DFT results

We ran MS0 on La3ZnCdSn2 [Imm2] and found that its V/N is 29.2 Å3/atom.
We ran r²SCAN on AgCu₂Al₄ [Cmmm] and found that its V/N is 15.2 Å3/atom.
When Hg2SSe [Pmn21] is calculated with PBEsol, the bulk elastic modulus is 55 GPa.
We ran MS1 on Pt5Rh [P4/mmm] and found that its enthalpy of formation is -0.02 eV per atom.
When chalcopyrite silver indium selenide [I4̄2d] (biaxial ε_∥ = +0.5%, (110) plane) is calculated with r²SCAN, the E_strain is 0.311 meV per atom and the direction-averaged in-plane stress σ_ip (positive for tension) is 0.353 GPa.
When AuPS₂ [Pm] (+2% (100) biaxial strain, out-of-plane dimension fixed) is calculated with rev-vdW-DF2, the E_strain is 6.754 meV per atom and the direction-averaged in-plane stress σ_ip (positive for tension) is 2.332 GPa.
When V₆PtIn [Pm3̄] is calculated with PBEsol, the lowest optical phonon frequency at Γ (imaginary shown as negative) is 115.5 cm⁻¹.
When As₂STeSe [P2/m] (cell parameters taken from Sb₂STeSe) is calculated with rVV10 (remark: without LO-TO splitting), the maximum zone-center phonon frequency (no LO-TO splitting) is 199 cm⁻¹.
Experiment gives KNbO3 (P4mm) a volume of 12.98 Å³/atom (diffraction). We ran AM05 on rhombohedral potassium niobate [R3m] and found that its V/N is 12.9 Å3/atom.
We ran HISS on Y6Zn3AlGa2 [Immm] (+1.2% uniaxial strain along [001]) and found that its electronic density of states near the Fermi level (within about 0.4 eV) is 0.455 states/eV per atom, its E_strain is 1.318 meV per atom and its σ_uniaxial (tensile > 0) is 1.463 GPa.
When TiIn3 [I4/mmm] is calculated with r2SCAN-L, the calculated E_gap is 0.00 eV.
When CaMn₂Si₂N [I4/mmm] is calculated with LDA (remark: not the ground state), the magnetic moment is 0.36 μB per atom.
When Ba₂NiHg [R3m] is calculated with HSE06, the V/N is 39.5 Å3/atom.
We ran PBEsol+D3(BJ) on β1-Cu₃Al and found that its lowest optical phonon frequency at Γ (imaginary shown as negative) is 177.3 cm⁻¹.
When α-carbon monoxide (P = 0.5 GPa) is calculated with HSE06+D3, the calculated E_g^dir is 7.858 eV.
When AgAlS2 (P3m1) is measured, the volume is 18.14 Å³/atom (diffraction). We ran SG4 on silver aluminum sulfide [P4̄m2] and found that its V/N is 20.6 Å3/atom.
We ran r²SCAN on ordered In₀.₅Al₀.₅P [P4̄m2] (biaxial ε_∥ = +3%, (001) plane) and found that its strain perpendicular to the (001) plane is -3.254 %.
When Zr₆NiGa₂ [P6̄2m] is calculated with HSE06 (remark: without LO-TO splitting), the maximum zone-center phonon frequency (no LO-TO splitting) is 222 cm⁻¹.
When MgHg2Be2ZnS6 [Cm] is calculated with SevenNet-0 (machine-learned potential), the V/N is 20.5 Å3/atom.
We ran MS-B86bl on CaCo₂As₂ [P3̄m1] and found that its V/N is 17.6 Å3/atom.
When TiAl3-type NbGa₃ is calculated with r2SCAN+rVV10, the electronic density of states near the Fermi level (within about 0.2 eV) is 0.135 states/eV per atom.
When Mg₆LaHf [P4/mmm] is calculated with PET-OMat-S (machine-learned potential), the G_H is 25.96 GPa, the modulus of elasticity (Hill average) is 64.15 GPa, the stiffness matrix element C11 is 89.96 GPa, the stiffness matrix element C12 is 4.37 GPa, the stiffness matrix element C13 is 30.12 GPa and the stiffness matrix element C33 is 55.70 GPa.
We ran r²SCAN on CaHfN₂ [I4̄2d] and found that its calculated E_gap is 3.00 eV.
When cesium hexafluoroaurate [R3̄m] (biaxial ε_∥ = +1%, (0001) plane) is calculated with PBE0-1/3+SOC, the calculated E_g^dir is 6.492 eV, the E_strain is 0.301 meV per atom and the direction-averaged in-plane stress σ_ip (positive for tension) is 0.236 GPa.
When TaSb₄ [C2/c] is calculated with PBEsol, the enthalpy of formation is 0.14 eV per atom.
In experiments on AlN (P63mc), the Poisson's ratio is 0.238 (ceramic, hot pressed, 1% porosity), the Knoop hardness is 1200 kgf/mm² (ceramic, 100 g load), the longitudinal speed of sound is 10500 m/s (ceramic) and the transverse speed of sound is 6280 m/s (ceramic). We ran PBEsol on aluminum nitride [P4₂/mnm] and found that its stiffness matrix element C33 is 401.9 GPa, its stiffness matrix element C44 is 100.4 GPa, its Poisson's ratio (Hill) is 0.282, its estimated Vickers hardness (empirical correlation) is 14.63 GPa, its aggregate compressional wave velocity V_P is 10.11 km/s and its S-wave velocity of the polycrystalline material is 5.568 km/s.
When Mg₂Ag₄Si₂SeS₇ [Pm] is calculated with PBEsol, the bulk elastic modulus is 61 GPa.
When LuTaS₄ [C2/c] is calculated with SevenNet-0 (machine-learned potential), the lowest optical phonon frequency at Γ (imaginary shown as negative) is 50.18 cm⁻¹.
We ran SevenNet-l3i5 (machine-learned potential) on TaW₅ [Cmmm] (-1.2% [001] uniaxial strain) and found that its E_strain is 1.678 meV per atom and its σ_uniaxial (tensile > 0) is -2.746 GPa.
When Rb₂LaYTe₄ [P2/m] is calculated with HSE12s, the calculated E_gap is 2.08 eV.
When PbAs₂O₆ [P3̄1m] is calculated with HSE06@PBE, the calculated E_gap is 3.39 eV.
We ran PET-MAD-S 1.6 (machine-learned potential) on Cu₂SiS₂Se [Imm2] and found that its lowest optical phonon frequency at Γ (imaginary shown as negative) is 69.90 cm⁻¹, its average lattice thermal conductivity at 300 K is 3.827 W/mK and its average lattice thermal conductivity of the isotopically pure crystal at 300 K is 3.864 W/mK.